Relaxed structures from a DFT study of interstitial Ar in Ga2O3 (R-3c)

They can include metastable forms and reference structures, such as a clean host or a free molecule. Learned potentials proposed many of the starting structures, and made any amorphous part.

A periodic cell (ArGa32O48, charge +2), relaxed in HSE06 with forces of up to 0.33 eV/Å left:
81
Lattice="-4.9855 -8.6352 0 -9.971 0 0 -4.9855 -2.8784 -8.9624" pbc="T T T"
Ga -14.832 -8.642 -8.766
Ga -7.533 -4.324 -8.67
Ga -10.012 -8.659 -8.648
O -9.155 -10.184 -8.005
O -16.512 -8.267 -7.948
O -14.169 -7.059 -7.892
O -11.517 -5.859 -7.93
O -14.215 -4.514 -7.91
O -6.768 -2.765 -7.852
O -13.989 -10.072 -7.836
O -11.73 -8.787 -7.843
O -9.248 -7.064 -7.834
O -6.517 -5.716 -7.85
O -9.217 -4.431 -7.768
O -16.843 -9.607 -7.737
Ar -11.728 -3.24 -7.666
Ga -5.001 -2.933 -7.108
Ga -12.475 -7.224 -7.021
Ga -7.546 -7.031 -6.943
Ga -9.583 -2.861 -6.787
Ga -12.32 -10.009 -6.411
Ga -14.929 -5.784 -6.443
Ga -9.995 -5.761 -6.408
Ga -17.446 -10.009 -5.953
O -10.644 -10.193 -5.59
O -13.205 -8.51 -5.602
O -8.261 -8.423 -5.585
O -15.924 -7.185 -5.568
O -10.956 -7.197 -5.609
O -13.2 -5.891 -5.631
O -8.244 -5.857 -5.588
O -5.696 -4.19 -5.649
O -13.401 -2.906 -5.596
O -15.642 -10.261 -5.524
O -10.667 -4.206 -5.521
O -8.278 -2.803 -5.506
Ga -14.924 -8.618 -4.766
Ga -7.409 -4.331 -4.78
Ga -9.995 -8.607 -4.737
Ga -12.449 -4.37 -4.741
Ga -12.48 -7.203 -4.213
Ga -4.966 -2.893 -4.204
Ga -7.475 -7.2 -4.134
Ga -9.995 -2.922 -4.037
O -6.527 -8.683 -3.396
O -11.489 -8.637 -3.374
O -14.188 -7.351 -3.354
O -9.226 -7.345 -3.352
O -11.738 -5.663 -3.371
O -6.71 -5.639 -3.387
O -8.976 -4.384 -3.407
O -4.012 -4.341 -3.372
O -6.688 -3.048 -3.375
O -9.224 -1.325 -3.363
O -4.234 -1.322 -3.364
O -11.75 -3.012 -3.346
Ga -7.465 -1.471 -2.695
Ga -10.007 -5.786 -2.597
Ga -4.992 -5.785 -2.548
Ga -2.535 -1.447 -2.503
Ga -14.996 -8.687 -1.962
Ga -7.491 -4.428 -2.001
Ga -12.499 -4.322 -1.952
Ga -10.021 -8.672 -1.916
O -8.42 -2.926 -1.303
O -13.24 -8.897 -1.156
O -5.787 -7.114 -1.2
O -8.46 -5.846 -1.155
O -10.737 -4.482 -1.236
O -6.027 -1.541 -1.152
O -8.292 -8.806 -1.109
O -10.81 -7.127 -1.097
O -13.487 -5.738 -1.133
O -5.779 -4.512 -1.134
O -3.286 -2.779 -1.097
O -11.007 -1.462 -1.142
Ga -12.651 -7.248 -0.496
Ga -7.463 -7.264 -0.309
Ga -10.137 -2.951 -0.327
Ga -5.008 -2.964 -0.326
Ga -7.684 -1.905 -0.014

A periodic cell (ArGa32O48, charge +1, net moment 1 μB), relaxed in HSE06:
81
Lattice="-4.9855 -8.6352 0 -9.971 0 0 -4.9855 -2.8784 -8.9624" pbc="T T T"
Ga -12.437 -4.302 -8.687
Ga -7.479 -4.275 -8.688
Ga -14.957 -8.617 -8.641
Ga -9.96 -8.62 -8.471
O -14.156 -7.016 -7.917
O -11.464 -5.735 -7.862
O -6.503 -5.747 -7.923
O -14.19 -4.417 -7.916
O -6.746 -2.684 -7.911
O -8.971 -10.069 -7.78
O -13.985 -10.045 -7.841
O -16.676 -8.793 -7.836
O -11.718 -8.71 -7.823
O -9.195 -7.028 -7.786
O -9.193 -4.419 -7.818
O -11.708 -2.756 -7.831
Ga -7.424 -7.201 -7.059
Ga -5.019 -2.865 -7.074
Ga -12.471 -7.131 -7.004
Ga -9.984 -2.846 -7.04
Ga -14.943 -5.741 -6.608
Ga -12.485 -10 -6.478
Ga -17.474 -10.085 -6.394
Ga -9.956 -5.734 -6.407
O -15.887 -7.294 -5.831
O -5.825 -4.098 -5.835
O -15.751 -10.217 -5.602
O -10.766 -10.193 -5.618
O -13.239 -8.46 -5.595
O -8.303 -8.505 -5.609
O -10.976 -7.164 -5.612
O -13.263 -5.849 -5.616
O -10.72 -4.184 -5.593
O -13.46 -2.896 -5.57
O -8.515 -2.764 -5.648
O -8.183 -5.867 -5.532
Ga -7.576 -4.151 -4.948
Ga -10.072 -8.652 -4.796
Ga -14.985 -8.649 -4.843
Ga -12.452 -4.326 -4.761
Ga -7.699 -7.329 -4.189
Ga -12.456 -7.194 -4.17
Ga -10 -2.845 -4.18
Ga -4.925 -2.84 -4.186
Ar -5.702 -5.652 -4.11
O -11.514 -8.683 -3.383
O -6.477 -8.592 -3.437
O -9.385 -7.348 -3.388
O -11.706 -5.606 -3.37
O -8.98 -4.28 -3.399
O -6.694 -3.117 -3.429
O -9.205 -1.289 -3.383
O -4.217 -1.282 -3.372
O -11.683 -2.946 -3.347
O -14.073 -7.318 -3.198
O -3.9 -4.236 -3.244
O -7.28 -6.087 -2.735
Ga -7.472 -1.467 -2.569
Ga -2.476 -1.378 -2.551
Ga -9.984 -5.724 -2.549
Ga -4.648 -5.772 -2.152
Ga -14.888 -8.627 -1.947
Ga -9.99 -8.623 -1.948
Ga -7.48 -4.3 -1.914
Ga -12.38 -4.193 -1.928
O -8.217 -8.707 -1.175
O -10.684 -4.409 -1.15
O -8.207 -2.728 -1.177
O -5.944 -1.456 -1.151
O -10.933 -1.391 -1.161
O -13.171 -8.764 -1.094
O -10.72 -7.061 -1.126
O -5.707 -4.458 -1.109
O -3.237 -2.679 -1.096
O -5.6 -7.063 -1.002
O -8.508 -5.715 -1.038
O -13.268 -5.644 -0.934
Ga -9.95 -2.835 -0.375
Ga -12.401 -7.214 -0.256
Ga -7.441 -7.162 -0.347
Ga -4.965 -2.86 -0.288

A periodic cell (ArGa32O48), relaxed in HSE06:
81
Lattice="-4.9855 -8.6352 0 -9.971 0 0 -4.9855 -2.8784 -8.9624" pbc="T T T"
Ga -14.968 -8.637 -8.657
Ga -12.448 -4.309 -8.689
Ga -7.454 -4.293 -8.6
Ga -9.966 -8.623 -8.504
O -6.52 -5.875 -8.017
O -6.793 -2.616 -7.95
O -16.7 -8.796 -7.852
O -14.158 -7.039 -7.93
O -11.451 -5.716 -7.859
O -14.201 -4.423 -7.942
O -14.025 -10.037 -7.811
O -11.718 -8.696 -7.798
O -9.203 -7.044 -7.771
O -9.19 -4.413 -7.781
O -11.734 -2.764 -7.806
O -8.988 -10.081 -7.748
Ga -5.068 -2.862 -7.058
Ga -7.46 -7.239 -7.006
Ga -12.452 -7.124 -7.012
Ga -10 -2.835 -7.014
Ga -14.989 -5.777 -6.721
Ga -12.484 -9.996 -6.47
Ga -17.505 -10.102 -6.372
Ga -9.952 -5.733 -6.389
O -6.125 -4.16 -6.214
O -15.931 -7.285 -5.752
O -13.18 -5.855 -5.697
O -15.78 -10.211 -5.581
O -10.747 -10.19 -5.588
O -13.247 -8.464 -5.579
O -8.258 -8.509 -5.567
O -10.948 -7.169 -5.596
O -10.719 -4.179 -5.573
O -8.532 -2.75 -5.618
O -8.198 -5.878 -5.527
O -13.533 -2.947 -5.521
Ga -7.564 -4.168 -4.974
Ga -14.991 -8.641 -4.802
Ga -10.006 -8.606 -4.786
Ga -12.434 -4.333 -4.718
Ar -5.293 -5.331 -4.453
Ga -12.477 -7.209 -4.176
Ga -9.988 -2.849 -4.165
Ga -7.537 -7.197 -4.098
Ga -4.868 -2.749 -4.053
O -6.654 -3.095 -3.476
O -11.488 -8.665 -3.375
O -6.46 -8.624 -3.376
O -9.285 -7.303 -3.36
O -11.727 -5.633 -3.376
O -8.957 -4.306 -3.403
O -9.183 -1.307 -3.363
O -14.152 -7.328 -3.251
O -11.662 -2.953 -3.329
O -4.179 -1.217 -3.328
O -3.874 -4.137 -3.11
O -6.864 -5.947 -2.86
Ga -9.991 -5.731 -2.555
Ga -7.447 -1.484 -2.571
Ga -2.451 -1.395 -2.49
Ga -4.953 -5.826 -2.223
Ga -7.481 -4.393 -1.956
Ga -14.892 -8.642 -1.941
Ga -9.975 -8.603 -1.932
Ga -12.459 -4.246 -1.847
O -8.233 -8.719 -1.153
O -10.713 -4.444 -1.185
O -8.193 -2.771 -1.204
O -5.942 -1.452 -1.151
O -13.173 -8.775 -1.102
O -10.757 -7.072 -1.123
O -10.924 -1.407 -1.133
O -13.41 -5.72 -0.996
O -8.538 -5.742 -1.038
O -5.74 -4.439 -1.043
O -3.235 -2.664 -1.044
O -5.63 -7.127 -0.943
Ga -7.473 -7.166 -0.368
Ga -9.942 -2.874 -0.436
Ga -12.448 -7.206 -0.259
Ga -4.969 -2.858 -0.267

A periodic cell (ArGa32O48, charge +4), relaxed in DD-RSH-CAM with forces of up to 0.16 eV/Å left:
81
Lattice="-4.9855 -8.6352 0 -9.971 0 0 -4.9855 -2.8784 -8.9624" pbc="T T T"
Ga -12.486 -4.284 -8.754
Ga -14.941 -8.585 -8.658
Ga -9.984 -8.648 -8.564
Ga -7.495 -4.258 -8.56
O -13.981 -10.01 -7.858
O -16.723 -8.61 -7.913
O -14.208 -7.019 -7.894
O -9.108 -7.043 -7.876
O -6.581 -5.816 -7.918
O -11.482 -5.697 -7.874
O -14.2 -4.431 -7.862
O -9.232 -4.41 -7.852
O -11.734 -2.705 -7.857
O -8.983 -10.083 -7.754
O -11.71 -8.735 -7.847
O -6.717 -2.703 -7.848
Ga -9.975 -2.821 -7.154
Ga -12.461 -7.169 -7.115
Ga -5.003 -2.877 -7.055
Ga -7.468 -7.196 -6.786
Ga -14.976 -5.795 -6.501
Ga -9.893 -5.731 -6.484
Ga -17.46 -10.04 -6.422
Ga -12.413 -10.032 -6.45
O -13.241 -5.973 -5.754
O -10.928 -7.141 -5.654
O -10.644 -4.131 -5.692
O -8.288 -2.915 -5.705
O -15.677 -10.186 -5.644
O -10.679 -10.159 -5.611
O -13.235 -8.514 -5.631
O -15.922 -7.166 -5.57
O -8.209 -5.866 -5.567
O -5.65 -4.194 -5.626
O -13.39 -2.875 -5.569
O -8.213 -8.499 -5.542
Ga -12.423 -4.413 -5.431
Ga -14.975 -8.615 -4.776
Ga -9.976 -8.558 -4.784
Ga -7.338 -4.348 -4.778
Ga -9.59 -2.811 -4.433
Ga -12.536 -7.293 -4.303
Ga -4.974 -2.742 -4.265
Ga -7.504 -7.15 -4.082
O -11.801 -5.526 -3.67
O -13.885 -4.619 -3.518
O -11.493 -8.592 -3.397
O -8.99 -4.266 -3.39
O -6.656 -2.989 -3.4
O -9.189 -1.292 -3.415
O -6.531 -8.589 -3.31
O -14.199 -7.327 -3.343
O -9.268 -7.246 -3.343
O -6.719 -5.593 -3.341
Ar -11.641 -2.904 -3.322
O -4.223 -1.269 -3.337
O -12.741 -4.988 -2.812
Ga -7.465 -1.416 -2.58
Ga -9.933 -5.653 -2.48
Ga -5.046 -5.821 -2.431
Ga -2.667 -1.085 -2.297
Ga -10.104 -8.494 -1.958
Ga -7.449 -4.272 -1.959
Ga -14.968 -8.617 -1.942
O -10.827 -6.939 -1.163
O -8.226 -2.705 -1.177
O -6.01 -1.352 -1.156
O -13.25 -8.755 -1.135
O -5.778 -7.063 -1.105
O -8.475 -5.681 -1.131
O -10.741 -4.371 -1.106
O -5.731 -4.401 -1.137
O -3.301 -2.667 -1.054
O -11.011 -1.377 -1.1
O -8.389 -8.622 -1.034
O -13.556 -5.787 -0.883
Ga -12.511 -4.285 -0.53
Ga -12.514 -7.24 -0.268
Ga -7.504 -7.111 -0.29
Ga -9.921 -2.802 -0.335
Ga -5.074 -2.787 -0.343

A periodic cell (ArGa32O48, charge +3, net moment 1 μB), relaxed in DD-RSH-CAM with forces of up to 0.21 eV/Å left:
81
Lattice="-4.9855 -8.6352 0 -9.971 0 0 -4.9855 -2.8784 -8.9624" pbc="T T T"
Ga -12.66 -4.776 -8.937
Ga -14.857 -8.679 -8.734
Ga -10.063 -8.54 -8.732
Ga -7.489 -4.328 -8.683
O -9.332 -10.247 -8.177
O -11.727 -8.777 -7.857
O -14.202 -7.087 -7.873
O -11.507 -5.855 -7.91
O -14.204 -4.515 -7.88
O -13.967 -10.106 -7.827
O -17.313 -9.538 -7.765
O -16.539 -8.391 -7.827
O -9.226 -7.076 -7.832
O -6.503 -5.726 -7.839
O -9.188 -4.468 -7.8
Ar -11.655 -3.154 -7.755
O -6.741 -2.773 -7.835
Ga -12.481 -7.228 -7.018
Ga -5.033 -3.008 -6.988
Ga -7.526 -7.029 -6.926
Ga -9.546 -2.921 -6.795
Ga -12.322 -10.011 -6.424
Ga -14.924 -5.808 -6.436
Ga -9.992 -5.779 -6.413
Ga -17.407 -9.999 -5.854
O -15.618 -10.223 -5.576
O -10.63 -10.207 -5.613
O -13.185 -8.508 -5.609
O -10.947 -7.204 -5.604
O -13.189 -5.895 -5.629
O -8.245 -5.862 -5.581
O -10.651 -4.187 -5.558
O -5.691 -4.219 -5.604
O -13.399 -2.891 -5.637
O -8.253 -8.425 -5.529
O -15.921 -7.177 -5.543
O -8.272 -2.818 -5.505
Ga -14.898 -8.606 -4.768
Ga -12.438 -4.363 -4.763
Ga -7.418 -4.343 -4.753
Ga -9.995 -8.611 -4.727
Ga -12.456 -7.194 -4.23
Ga -4.978 -2.892 -4.165
Ga -7.479 -7.204 -4.118
Ga -9.97 -2.912 -4.064
O -6.516 -8.688 -3.384
O -11.48 -8.636 -3.369
O -14.169 -7.349 -3.358
O -11.719 -5.652 -3.371
O -6.72 -5.64 -3.36
O -8.975 -4.366 -3.388
O -3.996 -4.332 -3.393
O -11.733 -3.004 -3.38
O -6.698 -3.043 -3.365
O -9.218 -1.321 -3.373
O -4.221 -1.324 -3.372
O -9.231 -7.342 -3.321
Ga -7.465 -1.463 -2.672
Ga -9.986 -5.767 -2.578
Ga -4.984 -5.782 -2.589
Ga -2.524 -1.453 -2.489
Ga -15.008 -8.7 -1.978
Ga -7.494 -4.412 -1.985
Ga -12.49 -4.308 -1.986
Ga -9.991 -8.673 -1.935
O -8.409 -2.915 -1.264
O -13.245 -8.887 -1.174
O -5.775 -7.113 -1.182
O -13.505 -5.724 -1.175
O -10.762 -4.515 -1.192
O -6.027 -1.524 -1.157
O -8.271 -8.808 -1.105
O -10.788 -7.14 -1.062
O -8.473 -5.837 -1.133
O -5.766 -4.465 -1.144
O -3.269 -2.776 -1.119
O -10.992 -1.48 -1.133
Ga -12.607 -7.225 -0.692
Ga -7.466 -7.26 -0.301
Ga -10.127 -2.977 -0.312
Ga -4.983 -2.899 -0.314

A periodic cell (ArGa32O48, charge +2), relaxed in DD-RSH-CAM with forces of up to 0.16 eV/Å left:
81
Lattice="-4.9855 -8.6352 0 -9.971 0 0 -4.9855 -2.8784 -8.9624" pbc="T T T"
Ga -14.831 -8.646 -8.761
Ga -10.021 -8.663 -8.661
Ga -7.531 -4.327 -8.678
O -9.179 -10.2 -8.036
O -16.489 -8.285 -7.904
O -14.169 -7.061 -7.888
O -11.515 -5.862 -7.929
O -6.518 -5.718 -7.853
O -14.214 -4.517 -7.914
O -6.771 -2.768 -7.856
O -13.985 -10.079 -7.834
O -11.732 -8.787 -7.842
O -9.242 -7.071 -7.833
O -9.211 -4.438 -7.769
O -16.889 -9.592 -7.732
Ar -11.722 -3.237 -7.673
Ga -5.007 -2.934 -7.109
Ga -12.474 -7.223 -7.016
Ga -7.538 -7.03 -6.94
Ga -9.57 -2.871 -6.79
Ga -14.926 -5.781 -6.451
Ga -12.321 -10.007 -6.416
Ga -9.988 -5.763 -6.411
Ga -17.44 -10.003 -5.943
O -5.69 -4.186 -5.653
O -10.644 -10.189 -5.595
O -13.199 -8.507 -5.599
O -8.254 -8.423 -5.57
O -15.92 -7.174 -5.558
O -10.953 -7.196 -5.609
O -13.197 -5.888 -5.631
O -8.24 -5.857 -5.588
O -13.393 -2.896 -5.59
O -15.636 -10.253 -5.527
O -10.662 -4.202 -5.526
O -8.272 -2.808 -5.515
Ga -14.92 -8.612 -4.76
Ga -7.406 -4.329 -4.774
Ga -9.993 -8.606 -4.731
Ga -12.449 -4.366 -4.737
Ga -12.475 -7.199 -4.219
Ga -4.966 -2.89 -4.214
Ga -7.474 -7.198 -4.139
Ga -9.993 -2.919 -4.049
O -6.525 -8.683 -3.392
O -11.489 -8.638 -3.376
O -14.186 -7.351 -3.358
O -9.227 -7.342 -3.35
O -11.735 -5.658 -3.376
O -6.717 -5.634 -3.384
O -8.981 -4.379 -3.399
O -4.013 -4.34 -3.375
O -6.69 -3.045 -3.381
O -9.221 -1.326 -3.364
O -4.234 -1.321 -3.365
O -11.744 -3.014 -3.344
Ga -7.464 -1.469 -2.684
Ga -10.01 -5.788 -2.584
Ga -4.996 -5.784 -2.547
Ga -2.538 -1.448 -2.498
Ga -14.999 -8.688 -1.967
Ga -7.497 -4.427 -2.005
Ga -12.501 -4.322 -1.962
Ga -10.023 -8.671 -1.925
O -8.418 -2.928 -1.294
O -13.241 -8.894 -1.161
O -5.796 -7.114 -1.209
O -10.745 -4.488 -1.222
O -6.03 -1.545 -1.153
O -8.294 -8.809 -1.111
O -10.814 -7.13 -1.098
O -8.467 -5.846 -1.149
O -13.491 -5.739 -1.144
O -5.78 -4.514 -1.134
O -3.288 -2.781 -1.099
O -11.01 -1.466 -1.143
Ga -12.659 -7.243 -0.5
Ga -7.467 -7.269 -0.306
Ga -10.136 -2.952 -0.323
Ga -5.01 -2.969 -0.32
Ga -7.68 -1.909 -0.013

A periodic cell (ArGa32O48, charge +1, net moment 1 μB), relaxed in DD-RSH-CAM:
81
Lattice="-4.9855 -8.6352 0 -9.971 0 0 -4.9855 -2.8784 -8.9624" pbc="T T T"
Ga -12.439 -4.3 -8.69
Ga -7.478 -4.276 -8.692
Ga -14.95 -8.616 -8.65
Ga -9.961 -8.623 -8.481
O -14.159 -7.012 -7.91
O -11.464 -5.736 -7.864
O -6.498 -5.743 -7.919
O -14.19 -4.419 -7.913
O -6.746 -2.683 -7.91
O -8.972 -10.07 -7.78
O -13.985 -10.044 -7.836
O -16.675 -8.792 -7.84
O -11.716 -8.713 -7.82
O -9.196 -7.032 -7.788
O -9.194 -4.42 -7.819
O -11.706 -2.753 -7.833
Ga -7.421 -7.201 -7.056
Ga -5.02 -2.866 -7.065
Ga -12.471 -7.133 -6.999
Ga -9.983 -2.846 -7.035
Ga -14.941 -5.741 -6.611
Ga -12.486 -10.001 -6.481
Ga -17.474 -10.086 -6.401
Ga -9.959 -5.736 -6.415
O -15.889 -7.292 -5.828
O -5.823 -4.096 -5.831
O -15.751 -10.219 -5.603
O -10.766 -10.191 -5.615
O -13.239 -8.461 -5.595
O -8.303 -8.507 -5.608
O -10.977 -7.166 -5.611
O -13.258 -5.848 -5.617
O -10.719 -4.183 -5.594
O -13.459 -2.893 -5.566
O -8.516 -2.767 -5.649
O -8.186 -5.867 -5.532
Ga -7.577 -4.149 -4.946
Ga -14.985 -8.651 -4.842
Ga -10.073 -8.652 -4.788
Ga -12.449 -4.324 -4.756
Ga -7.704 -7.339 -4.199
Ga -12.454 -7.195 -4.175
Ga -10.001 -2.844 -4.185
Ga -4.923 -2.836 -4.187
Ar -5.693 -5.654 -4.108
O -11.512 -8.682 -3.382
O -6.482 -8.596 -3.439
O -9.38 -7.351 -3.384
O -11.703 -5.606 -3.371
O -8.982 -4.278 -3.398
O -6.695 -3.117 -3.427
O -9.206 -1.288 -3.382
O -4.217 -1.281 -3.37
O -11.681 -2.947 -3.345
O -14.069 -7.321 -3.199
O -3.891 -4.235 -3.246
O -7.284 -6.079 -2.761
Ga -7.474 -1.462 -2.561
Ga -9.986 -5.726 -2.54
Ga -2.476 -1.381 -2.543
Ga -4.644 -5.773 -2.155
Ga -14.889 -8.625 -1.951
Ga -9.99 -8.623 -1.952
Ga -7.491 -4.3 -1.909
Ga -12.38 -4.194 -1.934
O -8.217 -8.709 -1.173
O -8.208 -2.724 -1.175
O -10.932 -1.39 -1.16
O -13.173 -8.763 -1.092
O -10.72 -7.062 -1.125
O -5.705 -4.46 -1.115
O -10.686 -4.407 -1.15
O -3.233 -2.68 -1.094
O -5.947 -1.454 -1.148
O -5.606 -7.055 -1.014
O -8.515 -5.717 -1.036
O -13.272 -5.652 -0.945
Ga -9.951 -2.834 -0.368
Ga -12.398 -7.212 -0.25
Ga -7.446 -7.161 -0.339
Ga -4.965 -2.859 -0.286

A periodic cell (ArGa32O48), relaxed in DD-RSH-CAM:
81
Lattice="-4.9855 -8.6352 0 -9.971 0 0 -4.9855 -2.8784 -8.9624" pbc="T T T"
Ga -14.967 -8.642 -8.663
Ga -12.448 -4.303 -8.693
Ga -7.468 -4.298 -8.617
Ga -9.968 -8.623 -8.509
O -6.52 -5.858 -8.004
O -16.706 -8.795 -7.86
O -14.163 -7.043 -7.929
O -11.451 -5.717 -7.865
O -14.198 -4.426 -7.942
O -6.797 -2.63 -7.945
O -8.993 -10.082 -7.751
O -14.025 -10.038 -7.806
O -11.72 -8.697 -7.793
O -9.201 -7.045 -7.771
O -9.196 -4.414 -7.784
O -11.732 -2.761 -7.808
Ga -7.457 -7.24 -7
Ga -12.451 -7.12 -7.006
Ga -5.073 -2.859 -7.05
Ga -10 -2.838 -7.003
Ga -14.989 -5.772 -6.732
Ga -12.487 -9.991 -6.467
Ga -17.505 -10.102 -6.378
Ga -9.95 -5.732 -6.395
O -6.097 -4.148 -6.178
O -15.929 -7.287 -5.764
O -13.162 -5.857 -5.701
O -15.776 -10.21 -5.582
O -10.748 -10.182 -5.596
O -13.252 -8.464 -5.575
O -8.258 -8.51 -5.569
O -10.942 -7.171 -5.6
O -10.717 -4.177 -5.574
O -8.527 -2.755 -5.62
O -8.197 -5.869 -5.53
O -13.523 -2.942 -5.519
Ga -7.552 -4.166 -4.966
Ga -14.999 -8.642 -4.801
Ga -10.006 -8.606 -4.786
Ga -12.425 -4.331 -4.712
Ar -5.252 -5.353 -4.45
Ga -12.479 -7.211 -4.182
Ga -9.981 -2.85 -4.167
Ga -7.547 -7.191 -4.099
Ga -4.86 -2.748 -4.057
O -6.645 -3.092 -3.475
O -11.488 -8.663 -3.375
O -6.465 -8.615 -3.378
O -9.288 -7.302 -3.36
O -11.726 -5.637 -3.379
O -8.965 -4.306 -3.394
O -9.182 -1.307 -3.362
O -11.653 -2.946 -3.326
O -4.179 -1.215 -3.326
O -14.15 -7.334 -3.238
O -3.862 -4.122 -3.117
O -6.87 -5.923 -2.885
Ga -9.999 -5.731 -2.55
Ga -7.446 -1.486 -2.567
Ga -2.447 -1.391 -2.491
Ga -4.97 -5.837 -2.21
Ga -7.49 -4.398 -1.958
Ga -14.889 -8.644 -1.946
Ga -9.977 -8.604 -1.943
Ga -12.465 -4.246 -1.855
O -8.236 -8.721 -1.154
O -10.72 -4.443 -1.18
O -8.196 -2.773 -1.206
O -5.944 -1.45 -1.152
O -13.176 -8.777 -1.097
O -10.756 -7.073 -1.121
O -10.925 -1.408 -1.139
O -13.416 -5.729 -1.006
O -8.537 -5.75 -1.036
O -5.742 -4.442 -1.044
O -3.237 -2.667 -1.042
O -5.65 -7.128 -0.949
Ga -9.944 -2.873 -0.432
Ga -12.445 -7.205 -0.257
Ga -7.482 -7.179 -0.346
Ga -4.977 -2.859 -0.264

A periodic cell (ArGa32O48, charge +4, net moment 2 μB), relaxed in DD-RSH-CAM with forces of up to 0.12 eV/Å left:
81
Lattice="-4.9855 -8.6352 0 -9.971 0 0 -4.9855 -2.8784 -8.9624" pbc="T T T"
Ga -12.473 -4.286 -8.741
Ga -14.934 -8.585 -8.647
Ga -9.981 -8.642 -8.595
Ga -7.496 -4.259 -8.564
O -16.731 -8.612 -7.925
O -9.057 -7.069 -7.94
O -14.192 -7.022 -7.858
O -6.576 -5.82 -7.914
O -14.185 -4.427 -7.858
O -8.971 -10.061 -7.819
O -13.973 -10.004 -7.831
O -11.708 -8.74 -7.839
O -11.466 -5.694 -7.849
O -9.231 -4.419 -7.832
O -11.73 -2.707 -7.844
O -6.72 -2.699 -7.847
Ga -12.436 -7.171 -7.079
Ga -4.997 -2.866 -7.079
Ga -9.968 -2.816 -7.135
Ga -7.46 -7.191 -6.78
Ga -14.963 -5.788 -6.484
Ga -9.896 -5.71 -6.465
Ga -17.452 -10.035 -6.443
Ga -12.422 -10.019 -6.443
O -10.884 -7.157 -5.698
O -13.216 -5.954 -5.711
O -5.688 -4.191 -5.671
O -10.647 -4.122 -5.655
O -8.301 -2.909 -5.703
O -15.682 -10.194 -5.623
O -10.682 -10.121 -5.634
O -13.222 -8.498 -5.596
O -8.195 -8.504 -5.557
O -15.917 -7.166 -5.559
O -8.215 -5.874 -5.57
O -13.429 -2.836 -5.6
Ga -12.432 -4.349 -5.449
Ga -14.966 -8.621 -4.771
Ga -9.947 -8.533 -4.778
Ga -7.351 -4.357 -4.776
Ga -9.587 -2.816 -4.409
Ga -5.063 -2.668 -4.287
Ga -12.528 -7.289 -4.233
Ga -7.47 -7.17 -4.08
O -11.394 -5.845 -3.656
O -13.228 -4.709 -3.633
O -11.476 -8.629 -3.387
O -8.959 -4.274 -3.378
O -6.714 -2.969 -3.399
O -9.195 -1.283 -3.4
O -6.508 -8.616 -3.303
O -14.213 -7.289 -3.334
O -9.2 -7.308 -3.334
O -6.716 -5.608 -3.328
O -4.389 -4.247 -3.305
O -4.217 -1.268 -3.333
Ar -11.56 -3.029 -3.18
Ga -7.473 -1.416 -2.558
Ga -9.892 -5.712 -2.467
Ga -5.083 -5.855 -2.361
Ga -2.657 -1.112 -2.31
Ga -10.083 -8.538 -1.951
Ga -7.467 -4.266 -1.953
Ga -14.961 -8.644 -1.933
O -8.23 -2.706 -1.153
O -13.237 -8.756 -1.139
O -5.761 -7.091 -1.069
O -10.776 -6.992 -1.112
O -13.478 -5.758 -1.07
O -8.462 -5.696 -1.118
O -10.731 -4.397 -1.07
O -5.774 -4.429 -1.065
O -3.294 -2.669 -1.056
O -11.001 -1.388 -1.083
O -6.002 -1.378 -1.136
O -8.364 -8.648 -1.022
Ga -12.505 -4.282 -0.489
Ga -12.492 -7.227 -0.309
Ga -7.502 -7.127 -0.264
Ga -9.919 -2.813 -0.31
Ga -5.067 -2.806 -0.326

A periodic cell (ArGa32O48, charge +4, net moment 2 μB), relaxed in HSE06 with forces of up to 0.31 eV/Å left:
81
Lattice="-4.9855 -8.6352 0 -9.971 0 0 -4.9855 -2.8784 -8.9624" pbc="T T T"
Ga -12.472 -4.286 -8.734
Ga -14.935 -8.589 -8.649
Ga -9.983 -8.64 -8.586
Ga -7.492 -4.255 -8.557
O -16.728 -8.617 -7.923
O -9.061 -7.069 -7.941
O -14.197 -7.022 -7.862
O -6.575 -5.819 -7.915
O -14.183 -4.427 -7.853
O -8.969 -10.06 -7.822
O -13.972 -10.002 -7.827
O -11.708 -8.734 -7.833
O -11.47 -5.692 -7.839
O -9.229 -4.421 -7.834
O -11.73 -2.71 -7.842
O -6.717 -2.697 -7.846
Ga -12.445 -7.169 -7.082
Ga -4.994 -2.863 -7.08
Ga -9.966 -2.815 -7.141
Ga -7.462 -7.192 -6.783
Ga -14.968 -5.785 -6.483
Ga -9.895 -5.706 -6.459
Ga -17.449 -10.033 -6.44
Ga -12.422 -10.016 -6.436
O -10.879 -7.151 -5.691
O -13.222 -5.955 -5.709
O -5.684 -4.189 -5.666
O -10.644 -4.113 -5.655
O -8.298 -2.912 -5.709
O -15.682 -10.189 -5.626
O -10.679 -10.116 -5.638
O -13.22 -8.494 -5.595
O -8.193 -8.507 -5.551
O -15.915 -7.164 -5.554
O -8.216 -5.872 -5.564
O -13.427 -2.833 -5.594
Ga -12.428 -4.351 -5.452
Ga -14.966 -8.621 -4.776
Ga -9.947 -8.531 -4.773
Ga -7.35 -4.356 -4.776
Ga -9.592 -2.817 -4.411
Ga -5.059 -2.668 -4.289
Ga -12.532 -7.28 -4.217
Ga -7.466 -7.173 -4.073
O -11.394 -5.837 -3.689
O -13.219 -4.712 -3.626
O -11.478 -8.629 -3.388
O -8.96 -4.275 -3.377
O -6.711 -2.971 -3.398
O -9.198 -1.285 -3.399
O -6.506 -8.624 -3.305
O -14.216 -7.292 -3.332
O -9.198 -7.308 -3.327
O -6.713 -5.609 -3.324
O -4.381 -4.237 -3.285
O -4.218 -1.269 -3.334
Ar -11.567 -3.033 -3.188
Ga -7.473 -1.419 -2.565
Ga -9.908 -5.708 -2.483
Ga -5.081 -5.856 -2.359
Ga -2.657 -1.122 -2.31
Ga -14.963 -8.648 -1.931
Ga -10.081 -8.537 -1.944
Ga -7.47 -4.271 -1.948
O -8.229 -2.709 -1.154
O -13.238 -8.758 -1.144
O -5.761 -7.094 -1.063
O -10.778 -6.99 -1.114
O -13.474 -5.761 -1.086
O -8.466 -5.7 -1.12
O -10.732 -4.397 -1.087
O -5.776 -4.432 -1.056
O -3.301 -2.674 -1.076
O -11.002 -1.392 -1.079
O -6 -1.38 -1.138
O -8.365 -8.654 -1.013
Ga -12.505 -4.282 -0.506
Ga -12.495 -7.229 -0.315
Ga -7.503 -7.125 -0.268
Ga -9.919 -2.815 -0.317
Ga -5.067 -2.807 -0.329
